First-principles data

Formula, Space group, Case, Functional, Remark, Highest phonon wavenumber at q = 0 (without LO–TO splitting) [cm^-1], expt.
MoSi4W, "Cmmm, no. 65", -, GGA-PBEsol, without LO-TO splitting, 442, -
ScAlN2, P3m1, "+2.4% biaxial strain in the (0001) plane, other dimensions held", SevenNet-l3i5 (machine-learned potential), without LO-TO splitting, 656, -
AlB2-type TiB2, P6/mmm, -1% biaxial strain in the (0001) plane, r²SCAN, without LO-TO splitting, 934, -
fluorite-type CoSi2, "Fm-3m, no. 225", +2% axial strain along [110] at fixed cross-section, PET-MAD-S 1.6 (machine-learned potential), without LO-TO splitting, 303, -
NTaTi, "P3m1, no. 156", -, GGA-PBEsol, without LO-TO splitting, 579, -
c-AsB, -, uniaxial [111] strain of +2.4%, PBE+D3, without LO-TO splitting, 688, "unstrained AsB (zinc blende, F-43m): highest zone-centre phonon 698 cm⁻¹ (single crystal, 294 K, Raman spectroscopy)"
Al2LiPd, "Fm-3m, no. 225", -, PET-OMAD-S (machine-learned potential), without LO-TO splitting, 421, -
Cr3Si-type PtV3, -, -, r²SCAN, without LO-TO splitting, 277, -
AsGa, -, +2.4% axial strain along [110] at fixed cross-section, GFN1-xTB (tight binding), without LO-TO splitting, 208, unstrained AsGa (F-43m): highest zone-centre phonon 267.5 cm⁻¹ (zone-centre TO phonon)
InScN2, P-4m2, on the lattice of InGaN2, LDA, without LO-TO splitting, 697, -
cubic Rb2Te, -, -, GGA-PBE, without LO-TO splitting, 77, -
Heusler GaNi2Ti, "Fm-3m, no. 225", -, GGA-PBEsol, without LO-TO splitting, 256, -
Al4P3As, R3m, -, PET-OMAD-S (machine-learned potential), without LO-TO splitting, 449, -
rock-salt TaC, Fm-3m, -, GGA-PBE, without LO-TO splitting, 548, -
NbRu2Ti, Fm-3m, -, PET-OMAD-S (machine-learned potential), without LO-TO splitting, 238, -
SbZr, "Fm-3m, no. 225", -, r²SCAN, without LO-TO splitting, 194, -
Mo3Nb, "P4/mmm, no. 123", -, r²SCAN, without LO-TO splitting, 271, -
Al2O4Zn spinel, "Fd-3m, no. 227", -, GGA-PBEsol, without LO-TO splitting, 754, "highest zone-centre phonon 758 cm⁻¹ (single crystal, Raman)"
TaVMoC2, R3m, -, GGA-PBEsol, without LO-TO splitting, 676, -
GeMoSi, "P4/nmm, no. 129", -, PET-OMat-S (machine-learned potential), without LO-TO splitting, 377, -
hcp Mg, P63/mmc, -, GGA-PBEsol, without LO-TO splitting, 255, "highest zone-centre phonon 7.23 THz, or 241 cm⁻¹ (hcp, 290 K, Γ3+ mode, from force-constant fit to measured phonon data)"
Al3GaN4, "P-4m2, no. 115", -, PET-OMAD-S (machine-learned potential), without LO-TO splitting, 803, -
NTaW, "P3m1, no. 156", -, PET-OMat-S (machine-learned potential), without LO-TO splitting, 473, -
B1 PbSe, -, at 8 GPa, GGA-PBE, without LO-TO splitting, 90, PbSe (Fm-3m) at ambient pressure: zone-centre TO phonon 44 cm⁻¹ (300 K)